First-principles data

formula; space group; experiment; functional; average volume per atom [A^3/atom]
Bi3SbSe3; P21/m; -; r2SCAN+rVV10; 32
SrAg2GeS4; I-42m; -; DFT-r2SCAN; 23
LaIr2P; P6222; -; DFT-r2SCAN; 19
ZrSiO4; #141; volume 10.99 Å³/atom (diffraction); r2SCAN+rVV10; 11